{"formula": "hcp Mg", "sg": "P63/mmc", "case": "at 4 GPa", "xc": "r²SCAN", "near-Fermi-level density of states (DOS, window half-width ≈ 0.2 eV) [states/eV per atom]": 0.346, "average v_F [10⁵ m/s]": 9.883, "orientationally averaged unscreened plasma frequency [eV]": 7.298, "Drude ħω_p (ab-plane component) [eV]": 7.146, "Drude ħω_p (c-axis component) [eV]": 7.593, "direction-averaged resistivity scaling figure of merit (ρ_0λ) [10⁻¹⁶ Ω m²]": 10.41}
{"formula": "PtSc", "sg": "Pm-3m", "case": "on the lattice of ScRu", "xc": "r²SCAN", "near-Fermi-level density of states (DOS, window half-width ≈ 0.2 eV) [states/eV per atom]": 0.535, "average v_F [10⁵ m/s]": 8.056, "orientationally averaged unscreened plasma frequency [eV]": 7.868, "direction-averaged resistivity scaling figure of merit (ρ_0λ) [10⁻¹⁶ Ω m²]": 6.871}
{"formula": "beta-brass (CuZn)", "sg": "Pm-3m", "case": "+2% biaxial strain in the (111) plane, other dimensions held", "xc": "r²SCAN", "near-Fermi-level density of states (DOS, window half-width ≈ 0.2 eV) [states/eV per atom]": 0.241, "average v_F [10⁵ m/s]": 13.79, "orientationally averaged unscreened plasma frequency [eV]": 9.785, "Drude ħω_p (ab-plane component) [eV]": 9.772, "Drude ħω_p (c-axis component) [eV]": 9.810, "direction-averaged resistivity scaling figure of merit (ρ_0λ) [10⁻¹⁶ Ω m²]": 7.226}
{"formula": "ordered Mo0.5W0.5Si2", "sg": "Cmmm", "xc": "GGA-PBE", "remark": "doubtful", "near-Fermi-level density of states (DOS, window half-width ≈ 0.2 eV) [states/eV per atom]": 0.085}
{"formula": "CTaTi", "sg": "P3m1", "xc": "WC", "near-Fermi-level density of states (DOS, window half-width ≈ 0.2 eV) [states/eV per atom]": 0.983, "average v_F [10⁵ m/s]": 2.658}
{"formula": "Al3Hf", "sg": "Pm-3m", "case": "on the lattice of HfIr3", "xc": "LAK", "near-Fermi-level density of states (DOS, window half-width ≈ 0.2 eV) [states/eV per atom]": 0.403}
{"formula": "ordered Hf0.5Ti0.5B", "sg": "P4/mmm", "case": "on the lattice of HfTiC2", "xc": "r²SCAN", "near-Fermi-level density of states (DOS, window half-width ≈ 0.2 eV) [states/eV per atom]": 0.482, "average v_F [10⁵ m/s]": 7.061, "orientationally averaged unscreened plasma frequency [eV]": 7.647, "Drude ħω_p (ab-plane component) [eV]": 7.589, "Drude ħω_p (c-axis component) [eV]": 7.761, "direction-averaged resistivity scaling figure of merit (ρ_0λ) [10⁻¹⁶ Ω m²]": 6.191}
{"formula": "NSiTi", "sg": "I-4m2", "xc": "PW91", "near-Fermi-level density of states (DOS, window half-width ≈ 0.2 eV) [states/eV per atom]": 0.741}
{"formula": "Nb2CS MAX phase", "sg": "P63/mmc", "xc": "DFT-LDA", "near-Fermi-level density of states (DOS, window half-width ≈ 0.2 eV) [states/eV per atom]": 0.419}
{"formula": "hexagonal ReB2", "sg": "P63/mmc", "xc": "WC", "near-Fermi-level density of states (DOS, window half-width ≈ 0.2 eV) [states/eV per atom]": 0.211}
{"formula": "rock-salt NZr", "case": "at 8 GPa", "experiment": "NZr (Fm-3m): plasma energy = 7.35 eV (film, 295 K, Drude-Lorentz fit to published optical spectra)", "xc": "r²SCAN", "near-Fermi-level density of states (DOS, window half-width ≈ 0.2 eV) [states/eV per atom]": 0.313, "average v_F [10⁵ m/s]": 10.74, "orientationally averaged unscreened plasma frequency [eV]": 9.111, "direction-averaged resistivity scaling figure of merit (ρ_0λ) [10⁻¹⁶ Ω m²]": 6.544}
{"formula": "B2 OsTi", "sg": "Pm-3m", "xc": "GGA-PBE", "near-Fermi-level density of states (DOS, window half-width ≈ 0.2 eV) [states/eV per atom]": 0.191, "average v_F [10⁵ m/s]": 7.427}
{"formula": "Ga", "sg": "Cmce", "case": "+1% uniaxial strain along [100], other dimensions held", "xc": "revPBE+D3(BJ)", "near-Fermi-level density of states (DOS, window half-width ≈ 0.2 eV) [states/eV per atom]": 0.217, "average v_F [10⁵ m/s]": 7.912, "tension-positive uniaxial stress [GPa]": 0.691}
{"formula": "ordered Mg0.5Cd0.5Ag", "sg": "Fm-3m", "xc": "vdW-DF-C09", "near-Fermi-level density of states (DOS, window half-width ≈ 0.2 eV) [states/eV per atom]": 0.260, "average v_F [10⁵ m/s]": 13.89}
{"formula": "Cr3Si-type AuV3", "xc": "DFT-LDA", "near-Fermi-level density of states (DOS, window half-width ≈ 0.2 eV) [states/eV per atom]": 1.765}
{"formula": "CuRhTiW", "sg": "P4mm", "xc": "GGA-PBEsol", "near-Fermi-level density of states (DOS, window half-width ≈ 0.2 eV) [states/eV per atom]": 0.742, "average v_F [10⁵ m/s]": 2.705, "orientationally averaged unscreened plasma frequency [eV]": 3.689, "Drude ħω_p (ab-plane component) [eV]": 3.975, "Drude ħω_p (c-axis component) [eV]": 3.037, "direction-averaged resistivity scaling figure of merit (ρ_0λ) [10⁻¹⁶ Ω m²]": 12.35}